Computed values

r²SCAN predicts that CuMg2 (#70) has a cell volume per atom of 18 Å3/atom. Experiment gives it a volume of 18.22 Å³/atom (diffraction).